Simulation summary

PBEsol predicts that CuPt-ordered Ga2PAs (R3m) has a heat of formation of -0.4 eV atom⁻¹.

r2SCAN predicts that Nb2Mo2W2IrPt (P1) (4 + 4 superlattice) has a heat of formation of -0.2 eV atom⁻¹.

r2SCAN+D4 predicts that a 2D slab of InTe has a heat of formation of -0.4 eV atom⁻¹.

PBE gives a sheet of MoTe2 (remark: doubtful: it includes the strain energy of another functional's geometry) a heat of formation of -0.2 eV atom⁻¹.

PBEsol gives HfTiGe$_2$ (Pmma, #51) a heat of formation of -0.5 eV atom⁻¹.

r2SCAN gives Li$_2$BiSbS$_4$ (P4/mmm, #123) (1 + 1 superlattice) a heat of formation of -0.8 eV atom⁻¹.

PET-MAD-S 1.6 (machine-learned potential) predicts that CuAgIn$_5$Sn (P4mm, #99) (1 + 1 superlattice) has a heat of formation of 0.1 eV atom⁻¹.

PBE+D3 gives NaLiClI (R3m, #160) a heat of formation of -1.8 eV atom⁻¹.

PBE predicts that ZrCrN$_2$ (P4/mmm, #123) has a heat of formation of -1.0 eV atom⁻¹.

LDA gives TaVNb$_2$N$_4$ (Pmm2, #25) (1 + 1 superlattice) a heat of formation of -1.5 eV atom⁻¹.

PET-OMat-S (machine-learned potential) gives Heusler LiAg$_2$Sn (Fm-3m, #225) a heat of formation of -0.2 eV atom⁻¹.

PBEsol gives MgZnSn$_2$O$_6$ (Pm, #6) (2 + 2 superlattice) a heat of formation of -1.7 eV atom⁻¹.

r2SCAN gives MgGeAs$_2$ (I-42d, #122) a heat of formation of -0.4 eV atom⁻¹.

r2SCAN gives BaSrHfSnO$_6$ (R-3m, #166) (2 + 2 superlattice) a heat of formation of -3.1 eV atom⁻¹.

PBE gives AgCuPdSn (Pmn2$_1$, #31) (remark: doubtful: it includes the strain energy of another functional's geometry) a heat of formation of -0.1 eV atom⁻¹.

PET-OMat-S (machine-learned potential) gives SiSe$_2$ (I-42d, #122) a heat of formation of -0.4 eV atom⁻¹. When SiSe2 (Ibam) is measured, the formation enthalpy is -180 kJ/mol (298 K, thermochemical tables).

PBEsol gives CaLaBi (Cmm2, #35) (2 + 2 superlattice) a heat of formation of -0.7 eV atom⁻¹.

PBE gives SbAlNAs (P3m1, #156) a heat of formation of 0.1 eV atom⁻¹.

PBE predicts that FeMnB$_2$ (Pmn2$_1$, #31) has a heat of formation of -0.5 eV atom⁻¹.

PBEsol gives Be$_8$Cu$_2$MgCd (P-4m2, #115) (2 + 2 superlattice) (remark: doubtful: it includes the strain energy of another functional's geometry) a heat of formation of 0.0 eV atom⁻¹.

r2SCAN+rVV10 predicts that a 2D slab of CrPCl (remark: doubtful: it includes the strain energy of another functional's geometry) has a heat of formation of -0.5 eV atom⁻¹.

LAK gives rhombohedral NiSe (remark: doubtful: it includes the strain energy of another functional's geometry) a heat of formation of -0.2 eV atom⁻¹. When NiSe (phase not stated) is measured, the formation enthalpy is -14.1 kcal/mol (298 K).

PBE gives Na$_2$MgGeO$_4$ (C2/m, #12) (remark: doubtful: it includes the strain energy of another functional's geometry) a heat of formation of -1.9 eV atom⁻¹.

r2SCAN+rVV10 gives Pb₂Sn₂TeSSe₂ (P4/mmm, tetragonal) (3 + 3 superlattice) (remark: doubtful: it includes the strain energy of another functional's geometry) a heat of formation of -0.5 eV atom⁻¹.

PBE gives SnGeSi2O8 (Pm) (1 + 1 superlattice) (remark: doubtful: it includes the strain energy of another functional's geometry) a heat of formation of -2.0 eV atom⁻¹.

PW91 predicts that SnSe$_2$ (I-42d, #122) (remark: doubtful: it relaxed to a cell whose proportions differ from the given one's by over 8%) has a heat of formation of -0.3 eV atom⁻¹. Measurements on SnSe2 (P-3m1) find a formation enthalpy of -120 kJ/mol (298 K, thermochemical tables).

optB86b-vdW predicts that SnSi$_2$Ge$_3$ (Imm2, #44) (remark: doubtful: it includes the strain energy of another functional's geometry) has a heat of formation of 0.1 eV atom⁻¹.

PBE gives WMoRu$_6$ (P-6m2, #187) a heat of formation of -0.1 eV atom⁻¹.

LDA predicts that TaWMo (Fmm2, #42) has a heat of formation of -0.1 eV atom⁻¹.

PET-OMat-S (machine-learned potential) predicts that Co$_2$PdPtNi$_2$ (P3m1, #156) (2 + 2 superlattice) has a heat of formation of 0.0 eV atom⁻¹.

PBE gives TaAlAg$_2$ (Pccm, #49) (2 + 2 superlattice) (remark: doubtful: it includes the strain energy of another functional's geometry) a heat of formation of 0.1 eV atom⁻¹.

PBEsol gives Ni2Pt2GeSi3 (Pm) (2 + 2 superlattice) a heat of formation of -0.6 eV atom⁻¹.